formula	symmetry	functional	static dielectric constant κ	measured
Mg4Sn2SiGeN8	P1	DFT-r2SCAN	9.2	-
BAl₂N₃	Cm, No. 8	DFT-PBE	14.7	-
lithium magnesium vanadium oxide LiMgVO₄	Cmcm, No. 63	DFT-PBE	9.5	static permittivity = 9.1 (microwave dielectric measurement)
Na4MoWO8	F-43m	DFT-PBEsol	6.2	-